Calculated properties

Compound & System & Theory & Computed widest gap near the Fermi level [eV] & Computed gap between filled and empty levels [eV] & Net spin moment of the cell [μB] & experiment \\
\hline
trirutile-type MgTa$_2$O$_6$ & Mo dopant on a Mg site, 1 out of 4 & HSE06 hybrid DFT & 2.140 & 0.815 & 2 & undoped MgTa2O6 (P42/mnm): band gap 4.28 eV (absorption edge in optical transmission) \\